DFT results

| formula | symmetry | system | method | remark | result | measured |
|---|---|---|---|---|---|---|
| TiRuRhTl | F-43m, #216 | - | PBEsol | without LO-TO splitting | highest Γ-point phonon frequency 194 cm⁻¹ | - |
| ordered Nb0.8Ta0.2W | P4/mmm, #123 | - | PET-OMat-S (machine-learned potential) | - | lowest ω_opt(Γ) (< 0 if imaginary) 37.74 cm⁻¹ | - |
| CoRuNi2Cu8 | I4/mmm, #139 | - | HLE17 | - | magnetization M 0.27 μB per atom | - |
| TlTaF6 | R-3, #148 | - | PBEsol | - | formation energy -2.95 eV per atom | - |
| anatase-type ZrO2 | - | - | r²SCAN | - | formation energy -3.76 eV per atom | ZrO2 (phase not stated): formation enthalpy = -3.79 eV/atom (298 K) |
| Ti2MnRh2CuGa2 | P-4m2, #115 | - | PBEsol | - | mean atomic volume 13.3 A^3/atom | - |
| CrZn | P4/mmm, #123 | - | vdW-DF-cx | not the ground state; doubtful | theoretical band gap 0.00 eV | - |
| C4Cl3CoO4Ge | R3, #146 | - | SevenNet-l3i5+D3(BJ) (machine-learned potential) | - | mean atomic volume 18.9 A^3/atom | - |
| PbHg2ZnTe4 | R3m, #160 | - | HSE06 | - | formation energy -0.32 eV per atom | - |
| ZnTa2O6 | C2, #5 | (001) in-plane biaxial strain of +2.4% | r²SCAN | - | maximum first-shell bond length around oxygen 2.167 angstrom; strain perpendicular to the (001) plane -2.120 % | - |
| ZrSi4C5 | R3m, #160 | - | r²SCAN | - | theoretical density 3.813 g cm⁻³; mean distance to the closest neighbouring atom 1.915 angstrom; unit cell dimension a 3.170 angstrom; c lattice constant 39.59 angstrom; Zr-site bond length averaged over the 4 nearest neighbours 2.122 angstrom | - |
| Ba2ZnSeO6 | R-3m | on the lattice of Ba2ZnTeO6 | HSE06 | - | theoretical band gap 2.58 eV | - |
| Rh3Ir5 | I-4m2, #119 | in the Rh3Pt5 lattice | PBEsol | - | N(E) within ~0.2 eV of E_F 1.111 states/eV per atom | - |
| LaCrO3 | R-3c | - | r²SCAN | - | unit cell dimension a 5.534 angstrom; c lattice constant 13.28 angstrom; theoretical density 6.756 g cm⁻³; mean distance to the closest neighbouring atom 2.064 angstrom | a = 5.53, c = 13.354 Å (diffraction); LaCrO3 (Pnma): density = 6770 kg/m³ (298 K, from lattice constants) |
| Fe5CoNi2 | I4/mmm, #139 | (001) in-plane biaxial strain of -2% | PBEsol | - | unit cell dimension a 3.371 angstrom; c lattice constant 15.03 angstrom; theoretical density 8.858 g cm⁻³; mean distance to the closest neighbouring atom 2.384 angstrom; minimum distance from Ni to its nearest neighbors 2.384 angstrom; maximum first-shell bond length around nickel 2.483 angstrom | - |
| ScInAl2N4 | P3m1, #156 | [0001] axis strained uniaxially by -3% | PBE0 | - | theoretical minimum direct energy gap 3.756 eV | - |